Calculated properties

At the DFT-r2SCAN level, Ag2InTe3 [Imm2] shows a density of 5.99 g/cm³, a cohesive energy of 2.72 eV/atom and a states at Fermi level of 0.516 per eV per atom. At the r2SCAN+U+rVV10 level, LiCuO2 [P-4m2] shows a density of 4.48 g/cm³ and an energy above competing phases of 57 meV/atom. According to DFT-r2SCAN, a neutral In vacancy defect (VIn) in AuInO2 [C2/m] has a change of the net moment by a vacancy of 2.66 μB. At the DFT-r2SCAN level, GeAs [R-3m] shows a magnetic moment of 0.0 μB per atom. According to r2SCAN+U, Li3Mn2Al3O8 [R-3m] has a theoretical band gap of 2.8 eV. According to r2SCANh, Zn8Ge6IrNbO24 [P-1] has a volume of 10 Å³ per atom. According to DFT-r2SCAN, Hf11Sn2N10 [P-6m2] has a theoretical band gap of 0.0 eV. According to r2SCAN0, CsCa23Zr3TaO32 [Fmm2] has a formation energy of -3.2 eV per atom. According to DFT-r2SCAN, the (110) surface of Mg3BiN [Pm-3m] has a surface energy of 1.0 J/m². According to DFT-r2SCAN, Mn2Si [P63/mmc] has a largest atomic moment of 3.23 μB, a magnetisation of 1.86 T, a size of the spin polarisation at Fermi level of 34 % and a lead of parallel spins over the best other order of 35.9 meV per magnetic atom. According to DFT-HSE06, K2BaSiTe4 [P-421c] has a theoretical least direct gap of 1.90 eV and a theoretical band gap with spin-orbit coupling of 1.79 eV. At the DFT-r2SCAN level, ZrGa2 [Imma] shows a volume of 17 Å³ per atom. In experiments on ZrGa2 (Cmmm), the volume is 17.69 Å³/atom (diffraction).